DFT results

formula  space group  case  theory  result  experimental value
PbCl2  Fm-3m  -  PET-OMAD-S (machine-learned potential)  incompressibility 43 GPa  PbCl2 (orthorhombic, Pnma): bulk modulus 28.94 GPa (298 K, adiabatic, Hill average of single-crystal constants, Brillouin scattering elastic constants)
c-BN  -  +0.5% biaxial strain in the (111) plane  PW91  m_h* (harmonic average over directions) 0.527 m_0; energy difference ΔE with respect to the unstrained lattice 0.866 meV/atom; average in-plane normal stress (+ tensile, − compressive) 5.050 GPa  -
rocksalt NaF  Fm-3m, No. 225  -  HSE06@PBE  calculated bandgap 8.44 eV  optical gap 10.71 eV
K₅Na₃S₄  P-43m, No. 215  -  PBEsol  transverse sound velocity v_t of the polycrystalline aggregate 2.088 km/s; θ_D^el 226.1 K  -